DFT results

* O5WZr (Cmcm, No. 63): PBE density 4.18 g/cm³, energy relative to the most stable decomposition products -10 meV atom⁻¹, cohesive energy 7.03 eV atom⁻¹
* CMgNi3 (Pm-3m, No. 221): r2SCAN (remark: the magnetic order is undecided) maximum local moment m_max 0.16 Bohr magnetons, μ0M 0.12 T, Fermi-level spin polarization magnitude 65 %, lowest energy among non-FM spin configurations, referenced to FM 1 meV per magnetic atom
* B2Co2Y (P-1, No. 2), no spin: PBE incompressibility 167 GPa
* FeO5Re (P4/n, No. 85): r2SCAN maximum local moment m_max 3.62 Bohr magnetons, μ0M 0.00 T, lowest energy among non-FM spin configurations, referenced to FM -151 meV per magnetic atom
* Al2Ca2O5 (Pbam, No. 55): r2SCAN density 3.63 g/cm³, energy relative to the most stable decomposition products 66 meV atom⁻¹, cohesive energy 6.08 eV atom⁻¹ [experimental value: Al2Ca2O5 (Ima2): density 3.481 g/cm³ (X-ray density)]
* Lu2SnTe4 (Pnma, No. 62): PET-MAD, harmonic, on a structure that the potential relaxed and DFT didn't frequency of the softest zone-centre optic mode with a machine-learning interatomic potential (negative when imaginary) 22 cm⁻¹, highest Γ-point phonon frequency without LO-TO splitting (machine-learning potential) 152 cm⁻¹, lowest vibrational wavenumber among modes that double the unit cell (machine-learned force field, negative when imaginary) 15 cm⁻¹, frequency of the most unstable phonon mode with a machine-learned interatomic potential (negative, or 0 if all modes are stable) 0 cm⁻¹, maximum phonon frequency (machine-learning potential) 154 cm⁻¹, average vibrational frequency calculated with a machine-learned force field 90 cm⁻¹
* Pt5AgAs (P4/mmm): r2SCAN calculated energy gap 0.00 eV
* Bi2Li3Y (I-42d, No. 122): r2SCAN calculated energy gap 1.45 eV
* HfVW (Imma, No. 74): PBE average volume per atom 17.3 Å³/atom
* ClNaO3 (P213, No. 198): r2SCAN average volume per atom 14.0 Å³/atom [experimental value: volume 14.18 Å³/atom (diffraction)]
* Cs4Se4Zr (P-421c, No. 114), no spin: PBE density 3.84 g/cm³, cohesive energy 3.49 eV atom⁻¹
* LiMn2TaO6 (R3): r2SCAN net magnetic moment μ 0.20 μB per atom